Compound & Symmetry & System & Method & Calculated band gap [eV] & experimental value \\
\hline
indium(I) bromide (InBr) & Cmcm & - & HSE06@PBE & 1.5 & band gap = 2.13 eV (single crystal, 2 K, wavelength-modulated absorption) \\
TiSSe & P6$_{3}$mc & two-dimensional crystal, number of layers: 2 & PBE+D3(BJ) & 0.3 & - \\
InBNSb (11$\bar{2}$0) surface & R3m & 3.6 Å thick & DFT-PBEsol & 1.3 & - \\
anti-NiAs-type niobium nitride (10$\bar{1}$0) surface & - & 10.2 Å thick & DFT (LDA) & 0.0 & bulk NbN (phase not stated): band gap = 0 eV (a metal, no gap) \\
wurtzite gallium arsenide (10$\bar{1}$0) surface & - & 3.4 Å thick & HSE06@PBE & 2.5 & bulk GaAs (cubic, F-43m): band gap = 1.42 eV (direct) \\
Mo$_{3}$Se$_{2}$S$_{4}$ & P1 & - & PBE+D3(BJ) & 0.8 & - \\
MgTaNbO$_{6}$ (100) surface & P$\bar{4}$2$_{1}$m & 4.7 Å thick & DFT (r2SCAN) & 3.5 & - \\
Hf6SnSiO16 & C2/m & - & HSEsol & 4.1 & - \\
Ga$_{3}$Al$_{3}$Sb$_{3}$Bi$_{2}$As & Cm & - & DFT-PBE & 0.0 & - \\
MgCuAl$_{2}$ & - & (001) slab, approximately 11 Å thick, with In on the outermost Al sites & DFT (LDA) & 0.0 & - \\
gallium nitride (GaN) & - & (10$\bar{1}$0) slab, slab thickness of about 8 Å & HSE06@PBE & 2.9 & - \\
scheelite-type calcium selenate (001) surface & - & 11.6 Å thick & DFT-PBE & 2.9 & - \\